Calculated properties

hexagonal perovskite Ba5Nb4O15, Ag-for-Nb substitution (Ag(Nb)) (6-fold site), 1 in every 4 substituted | DFT-r2SCAN | unit-cell edge length a 5.797 Å | c lattice constant 11.82 Å | average distance from the dopant site to its 6 nearest neighbors 2.036 Å | change in average atomic volume -0.508 %
LaNiSb2 (lanthanum nickel antimonide) [P4/nmm], Al-for-Ni substitution (Al(Ni)), x_Al = 25% | DFT-r2SCAN | unit-cell edge length a 4.388 Å | c lattice constant 10.37 Å | average distance from the dopant site to its 4 nearest neighbors 2.685 Å | change in average atomic volume 1.190 %
NiC2N2S2 [C2/m], Pt-for-Ni substitution (Pt(Ni)), 1 in every 4 substituted | r²SCAN+rVV10 | unit-cell edge length a 10.41 Å | b-axis lattice constant 3.721 Å | c lattice constant 6.026 Å | average distance from the dopant site to its 2 nearest neighbors 1.943 Å | change in average atomic volume 4.216 %
CrRhAs (chromium rhodium arsenide) [P31m], vanadium-for-Cr substitution, 1 in every 9 substituted | DFT-r2SCAN (remark: not the ground state) | unit-cell edge length a 6.467 Å | c lattice constant 3.732 Å | average distance from the dopant site to its 11 nearest neighbors 2.823 Å | change in average atomic volume -0.029 %
Ta2RuNiSn2 intermetallic [I-42d], Co-for-Ru substitution (Co(Ru)), 1 in every 4 substituted | DFT-r2SCAN | unit-cell edge length a 6.047 Å | c lattice constant 12.07 Å | average distance from the dopant site to its 8 nearest neighbors 2.588 Å | change in average atomic volume -1.597 %
FeCo4Ni3B4 (iron cobalt nickel boride) [Amm2], Cu-for-Ni substitution (Cu(Ni)) (next to 4 B, 6 Co, 1 Fe and 4 Ni), 1 in every 9 substituted | DFT-PBEsol (remark: doubtful) | unit-cell edge length a 7.047 Å | b-axis lattice constant 4.158 Å | c lattice constant 6.946 Å | average distance from the dopant site to its 15 nearest neighbors 2.453 Å | change in average atomic volume 0.249 %
SrSiO3 [Pm-3m], Mo substituting for Si, 1 in 8 | DFT-r2SCAN | unit-cell edge length a 3.707 Å | average distance from the dopant site to its 6 nearest neighbors 1.996 Å | change in average atomic volume 4.089 %
Zn2In3 intermetallic [P4/mbm] | DFT-r2SCAN | unit-cell edge length a 7.156 Å | c lattice constant 4.261 Å | crystallographic density Dx 7.233 g/cm3 | mean nearest-neighbor separation 2.751 Å | minimum interatomic distance 2.517 Å
Cu2SnS3 (dicopper tin trisulfide) [Cmc2_1] | DFT-r2SCAN | unit-cell edge length a 11.44 Å | b-axis lattice constant 6.618 Å | c lattice constant 6.337 Å | crystallographic density Dx 4.736 g/cm3 | mean nearest-neighbor separation 2.314 Å | minimum interatomic distance 2.292 Å [measured: a = 11.457, b = 6.627, c = 6.322 Å (laboratory powder XRD, on the paper's own axes); Cu2SnS3 (cubic, F-43m): density 4.69 g/cm³ (X-ray density)]
MgV2O4 (magnesium vanadium oxide) [I4_1/amd], Au-for-Mg substitution (Au(Mg)), 1 in every 4 substituted | DFT-r2SCAN (remark: not the ground state) | unit-cell edge length a 5.962 Å | c lattice constant 8.534 Å | average distance from the dopant site to its 4 nearest neighbors 2.198 Å | change in average atomic volume 2.688 %
Cs4AsI [R-3m], Te substituting for As, 1 in 4 | DFT-r2SCAN | unit-cell edge length a 6.400 Å | c lattice constant 30.88 Å | average distance from the dopant site to its 8 nearest neighbors 3.863 Å | change in average atomic volume 3.193 %
alpha-GeSe [Pnma], Cd substituting for Ge, 1 in 16 | r²SCAN+rVV10 | unit-cell edge length a 11.05 Å | b-axis lattice constant 3.813 Å | c lattice constant 4.529 Å | average distance from the dopant site to its 3 nearest neighbors 2.652 Å | change in average atomic volume 0.214 %
ordered Sc0.5Ga0.25Al0.25N [Cm], Zn-for-Al substitution (Zn(Al)), 1 in every 4 substituted | DFT-r2SCAN | unit-cell edge length a 11.18 Å | b-axis lattice constant 3.398 Å | c lattice constant 6.103 Å | average distance from the dopant site to its 4 nearest neighbors 2.084 Å | change in average atomic volume 0.215 %
Zn3V2O8 (zinc orthovanadate) [Cmce], Au-for-Zn substitution (Au(Zn)) (site 2 of 2), 1 in every 6 substituted | DFT-HSE06 | unit-cell edge length a 6.105 Å | b-axis lattice constant 11.58 Å | c lattice constant 8.528 Å | average distance from the dopant site to its 6 nearest neighbors 2.285 Å | change in average atomic volume 3.585 %
EuGe2-type barium disilicide, Na-for-Ba substitution (Na(Ba)), x_Na = 11.1% | DFT-r2SCAN | unit-cell edge length a 4.023 Å | c lattice constant 5.436 Å | average distance from the dopant site to its 6 nearest neighbors 3.302 Å | change in average atomic volume -0.628 %
Sr2OBr2 [Ibam], S-for-O substitution (S(O)), 1 in every 6 substituted | DFT-r2SCAN | unit-cell edge length a 7.278 Å | b-axis lattice constant 11.98 Å | c lattice constant 6.630 Å | average distance from the dopant site to its 4 nearest neighbors 2.797 Å | change in average atomic volume 5.027 %
anti-NiAs-type niobium nitride | DFT-r2SCAN | unit-cell edge length a 2.926 Å | c lattice constant 5.846 Å | crystallographic density Dx 8.190 g/cm3 | mean nearest-neighbor separation 2.234 Å | average distance from Nb to its 6 nearest neighbors 2.234 Å [measured: a = 2.968, c = 5.535 Å (δ (NbN II), hexagonal, X-ray powder diffraction); NbN (cubic, Fm-3m): density 8.47 g/cm³ (298 K)]
Bi3Te2S [P-3m1], Se-for-Te substitution (Se(Te)) (6-fold site), x_Se = 6.25% | r²SCAN+D3(BJ) | unit-cell edge length a 4.312 Å | c lattice constant 23.83 Å | average distance from the dopant site to its 6 nearest neighbors 3.154 Å | change in average atomic volume -0.707 %
Si11C [Pmm2] | DFT-r2SCAN | unit-cell edge length a 3.711 Å | b-axis lattice constant 11.25 Å | c lattice constant 5.249 Å
CrSi (chromium monosilicide) [P4/nmm] | DFT-r2SCAN | unit-cell edge length a 3.006 Å | c lattice constant 5.119 Å
CdInPSe [R3m] | DFT-HSE06 | unit-cell edge length a 4.232 Å | c lattice constant 21.05 Å | crystallographic density Dx 5.146 g/cm3 | mean nearest-neighbor separation 2.576 Å | minimum interatomic distance 2.546 Å
Fe2PtNi4 intermetallic [Cm] | DFT-r2SCAN | unit-cell edge length a 8.405 Å | b-axis lattice constant 2.621 Å | c lattice constant 7.495 Å | crystallographic density Dx 10.92 g/cm3 | mean nearest-neighbor separation 2.480 Å | lattice angle β of the conventional cell 94.17 degrees
Zr2MoCu intermetallic, (110) slab, with a thickness of about 7 Å | DFT-PBEsol | unit-cell edge length a 4.725 Å | b-axis lattice constant 6.239 Å | mean nearest-neighbor separation 2.756 Å | out-of-plane distance between the outermost atoms 4.685 Å
NbBr2I2 [Immm], S-for-I substitution (S(I)) (site 1 of 2), 1 in every 16 substituted | HSE06+D3 | unit-cell edge length a 7.577 Å | b-axis lattice constant 8.666 Å | c lattice constant 10.22 Å | average distance from the dopant site to its 2 nearest neighbors 2.330 Å | change in average atomic volume -0.450 %
Ti6PdAu intermetallic [Pm-3] | DFT-r2SCAN | unit-cell edge length a 5.063 Å
ZrTa2WC4 (zirconium tantalum tungsten carbide) [R3m] | DFT-r2SCAN | unit-cell edge length a 3.175 Å | c lattice constant 31.09 Å | crystallographic density Dx 12.57 g/cm3 | mean nearest-neighbor separation 2.228 Å | minimum interatomic distance 2.189 Å
VIr3 [Pm-3m], Pt substituting for V, 1 in 8 | DFT-r2SCAN | unit-cell edge length a 3.817 Å | average distance from the dopant site to its 12 nearest neighbors 2.734 Å | change in average atomic volume 0.603 %
alpha-diplatinum silicide, Ag-for-Pt substitution (Ag(Pt)), 1 in every 16 substituted | DFT-r2SCAN | unit-cell edge length a 3.934 Å | c lattice constant 6.045 Å | average distance from the dopant site to its 10 nearest neighbors 2.731 Å | change in average atomic volume 0.949 %
InGa6As7 [R3], Sb substituting for As (site 2 of 3), 1 in 14 | DFT-r2SCAN | unit-cell edge length a 10.78 Å | c lattice constant 9.978 Å | average distance from the dopant site to its 4 nearest neighbors 2.635 Å | change in average atomic volume 1.624 %
Zr2Ta2MoC5 (zirconium tantalum molybdenum carbide) [Imm2], Ge-for-C substitution (Ge(C)) (site 2 of 5), 1 in every 15 substituted | DFT-r2SCAN | unit-cell edge length a 3.241 Å | b-axis lattice constant 4.632 Å | c lattice constant 16.15 Å | average distance from the dopant site to its 6 nearest neighbors 2.524 Å | change in average atomic volume 4.166 %
InGaAl4Sb6 [P1], Sn substituting for Al (site 3 of 4), 1 in 8 | DFT-r2SCAN | unit-cell edge length a 4.453 Å | b-axis lattice constant 7.709 Å | c lattice constant 11.72 Å | average distance from the dopant site to its 4 nearest neighbors 2.860 Å | change in average atomic volume 2.556 %
Nb4AlSiC2 [P-6m2], In-for-Si substitution (In(Si)), 1 in every 4 substituted | DFT-r2SCAN | unit-cell edge length a 3.145 Å | c lattice constant 13.50 Å | average distance from the dopant site to its 6 nearest neighbors 2.810 Å | change in average atomic volume 1.574 %